DFT results

[DFT-r2SCAN] La3Mg4Ge4 (lanthanum magnesium germanide) (Immm): mean atomic volume = 23.9 Å^3/atom
[DFT-r2SCAN] CsNaPd4As4 (cesium sodium palladium arsenide) (C2/m): mean atomic volume = 23.5 Å^3/atom
[DFT-r2SCAN] intermetallic SrPd5 (P6/mmm): mean atomic volume = 18.6 Å^3/atom [lab value: volume 18.66 Å³/atom (diffraction)]
[DFT-r2SCAN] LiP (lithium phosphide) (P21/c): mean atomic volume = 15.7 Å^3/atom [lab value: volume 15.58 Å³/atom (diffraction)]
[DFT-r2SCAN] Ba3Cu6Sn2Sb4 (barium copper tin antimonide) (I4/mmm): mean atomic volume = 23.6 Å^3/atom
[r2SCAN+rVV10] La2CO2 (C2/m): mean atomic volume = 16.6 Å^3/atom
[DFT-r2SCAN] TbIr2Si2 (terbium iridium silicide) (I4/mmm): mean atomic volume = 16.4 Å^3/atom [lab value: volume 16.22 Å³/atom (diffraction)]
[DFT-r2SCAN] MgRh2Te4 (magnesium rhodium telluride) (C2/m): mean atomic volume = 24.5 Å^3/atom
[DFT-r2SCAN] Co5Si2B (I4/mcm): mean atomic volume = 9.9 Å^3/atom
[DFT-r2SCAN] Y2O2BrCl (P4mm): mean atomic volume = 19.5 Å^3/atom
[DFT-r2SCAN] TcNi3Ge4 (technetium nickel germanide) (Pm): mean atomic volume = 13.9 Å^3/atom
[DFT-r2SCAN] intermetallic Er2ScNi2 (R-3): mean atomic volume = 20.2 Å^3/atom
[DFT-r2SCAN] Pt2SnSb (Pnma): mean atomic volume = 20.5 Å^3/atom
[DFT-r2SCAN] RaRh2 (P4332): mean atomic volume = 26.0 Å^3/atom
[DFT-r2SCAN] SrLaCu2O6 (strontium lanthanum copper oxide) (R32): mean atomic volume = 11.2 Å^3/atom
[DFT-r2SCAN] ZnSnF4 (zinc tin fluoride) (C2/c): mean atomic volume = 14.1 Å^3/atom